First-principles data

## ordered In1.5Ga2.5C3 in Pm, no. 6
PBEsol results
DOS within ~0.4 eV of E_F: 0.087 states/eV per atom

## SnGe2SiO8 in Cmmm, +1.6% uniaxial strain along [010]
r2SCAN results
longest Ge bond length in the first coordination shell: 1.914 angstrom
average lateral strain: -0.147 %

## Cd3Hg2S4Te in R3m, no. 160, biaxial ε_∥ = +0.75%, (10-10) plane
PBEsol results
volume: 27 Å³/atom

## Al2BaGeO6 in R-3, no. 148
DD-r²SCANH results
theoretical lowest direct band-gap energy E_dir: 7.494 eV

## ZnCd3Mg2O6 in P2/m, no. 10
r2SCAN results
distance from oxygen to the closest atom in its first coordination shell: 1.917 angstrom
longest O bond length in the first coordination shell: 2.549 angstrom

## CdHgSeTe in Pmn21, no. 31
Stillinger-Weber (force field) results
G_H: 20.52 GPa
E_VRH: 53.76 GPa
polycrystalline Poisson's ratio ν (Hill average): 0.310
longitudinal sound velocity v_l (polycrystalline): 3.254 km s⁻¹
speed of sound (shear waves, polycrystal): 1.707 km s⁻¹
θ_D from elastic constants: 181.7 K

## Y4PdAu2Zn in R-3m
PBEsol+DMFT results
largest lasting magnetic moment of any d shell in the paramagnetic regime: 0.007 μ_B
largest instantaneous d-electron local moment: 0.729 μ_B
quasiparticle mass enhancement 1/Z: 1.001

## FeCo4Ni8 in C2/m, at 6 GPa
HSE12 results
net magnetization: 1.3 μB/atom

## Ti4PbZnN2 in P-6m2, no. 187, (0001)-plane biaxial strain: +1.6%, cell clamped out of plane
r2SCAN results
DOS within ~0.2 eV of E_F: 0.584 states/eV per atom
E_strained − E_unstrained: 6.595 meV/atom
mean in-plane stress σ_∥ (positive = tensile): 4.655 GPa

## Ti2Al2O7 in C2/m, no. 12
SCAN+rVV10 results
volume: 11 Å³/atom

## Pb5GeSe3S3 in P4/mmm, no. 123
HSE06 results
volume: 27 Å³/atom

## GaNi2Fe in P4/mmm, no. 123, at p = 7.5 GPa
HSEsol results
DOS within ~0.2 eV of E_F: 0.227 states/eV per atom
spin polarisation in the vicinity of the Fermi level: 9.54 %
largest on-site spin moment: 3.160 μ_B

## BiAlSiS in P3m1, no. 156
rev-vdW-DF2 results
volume: 27 Å³/atom

## Ag3CrS4 in P-43m, no. 215
PBEsol results
volume: 25 Å³/atom

## PtFeSi in P63/mmc, no. 194, lattice fixed to that of FeNiSi
mBEEF results
DOS within ~0.2 eV of E_F: 0.743 states/eV per atom
spin polarisation in the vicinity of the Fermi level: -54.39 %
largest on-site spin moment: 2.203 μ_B

## AlFeNaH6 in P312, no. 149
LDA results
theoretical band gap: 0.9 eV

## LaSbS in Pmmn, on the lattice of LaAsS
r2SCAN results
optical reflectance for 589 nm light: 35.10 %
refractive index at 193 nm: 1.963
193 nm extinction coefficient: 2.174

## alpha-quartz germanium(IV) oxide in P3121, no. 152, [1-100] axis strained by +1.5%, remaining dimensions unchanged
HSE06 results
theoretical band gap: 5.5 eV
experimental value: unstrained GeO2 (hexagonal, quartz type, P3121): band gap = 6.6 eV

## Ag6AuPtSc4 in I4mm, no. 107
HSE06 results
theoretical band gap: 0.0 eV

## scrutinyite (plumbic oxide)
BEEF-vdW results
E_form: -0.9 eV/atom
experimental value: formation enthalpy = -63.2 kcal/mol, or -0.914 eV/atom (α, 298 K)

## Ge6Si5C3 in Cm, +1% uniaxial strain along [001]
PBEsol results
volume: 17 Å³/atom

## strontium thioaluminate in I422, no. 97
vdW-DF2 results
remark: without LO-TO splitting
highest phonon wavenumber at q = 0 (without LO–TO splitting): 484 1/cm

## diiron phosphide in I4/mcm, no. 140
SCAN+rVV10 results
volume: 11 Å³/atom
experimental value: Fe2P (P-62m): volume = 10.77 Å³/atom (diffraction)

## Ta2Co2Al in P4/mbm, +3% biaxial strain in the (001) plane
PET-OMat-S (machine-learned potential) results
volume: 15 Å³/atom